{"compound": "CaMgTe2", "space_group": "#166", "method": "r2SCAN meta-GGA", "shear modulus μ [GPa]": 27, "Young's modulus of elasticity [GPa]": 68}
{"compound": "AlCdSbTe", "space_group": "#160", "method": "G0W0 from r²SCAN, before the exciton", "computed G₀W₀ quasiparticle gap (excitonic effects neglected) [eV]": 1.93}
{"compound": "AsCaFeO5", "space_group": "#2", "method": "r²SCAN+U", "bulk modulus K [GPa]": 111}
{"compound": "As2CaO6", "space_group": "#162", "method": "r2SCAN meta-GGA", "shear modulus μ [GPa]": 73, "Young's modulus of elasticity [GPa]": 184}
{"compound": "MgNa2Se4Sn", "space_group": "#82", "method": "r2SCAN meta-GGA", "net magnetization [μB/atom]": 0.00}
{"compound": "Fe3Ti5", "space_group": "#229", "method": "r2SCAN meta-GGA", "E_f [eV atom⁻¹]": -0.09}
{"compound": "NiAs-type scandium monotelluride", "method": "r²SCAN+D4", "shear modulus μ [GPa]": 39, "Young's modulus of elasticity [GPa]": 98}
{"compound": "AgInMg2Se4", "space_group": "#31", "method": "r²SCAN+rVV10", "bulk modulus K [GPa]": 52}
{"compound": "Co2Sc5", "space_group": "#15", "method": "PBEsol+DMFT at 600 K with a fixed double counting, paramagnetic", "charge gap of the paramagnetic DMFT solution [eV]": 0.0, "DFT+DMFT mass enhancement factor": 1.04, "Sommerfeld constant per formula unit calculated within DMFT [mJ/(mol K²)]": 22.8, "maximum root-mean-square z component of the instantaneous local moment in DMFT [μ_B]": 1.38, "largest PM-state long-lived site magnetic moment along one axis calculated with DMFT [μ_B]": 0.05}
{"compound": "BiTl3", "space_group": "#194", "method": "r²SCAN+rVV10", "density [g/cm^3]": 11.12, "energy above the convex hull of competing phases [meV per atom]": -8, "cohesive energy per atom [eV atom⁻¹]": 2.42, "electronic DOS g(E_F) [per eV per atom]": 0.31}
{"compound": "As2CdGeRb", "space_group": "#2", "method": "r²SCAN+rVV10", "volume [Å^3/atom]": 27.3, "measured": "volume = 27.30 Å³/atom (173 K, diffraction)"}
{"compound": "chalcopyrite As2BeSn", "space_group": "#122", "method": "r²SCAN+rVV10", "bulk modulus K [GPa]": 70}
{"compound": "thortveitite-type magnesium pyroarsenate", "space_group": "#12", "method": "derived from r²SCAN and from AFQMC on cohesion (with the RPA's size correction)", "AFQMC cohesive energy density [eV/Å³]": 0.3986}
{"compound": "Mg3MoN4", "space_group": "#31", "method": "an optimally tuned hybrid (PBE-based, with a spin-orbit correction)", "computed E_g,dir − E_g,fund (OT hybrid functional) [eV]": 0.07}
{"compound": "In3GaN4", "space_group": "Cm", "method": "derived from DFT (r²SCAN)", "energy gap E_g of the r²SCAN calculation used as input to G₀W₀ [eV]": 0.37}
{"compound": "Fe4Ir", "space_group": "#166", "method": "r2SCAN meta-GGA", "volume [Å^3/atom]": 12.5}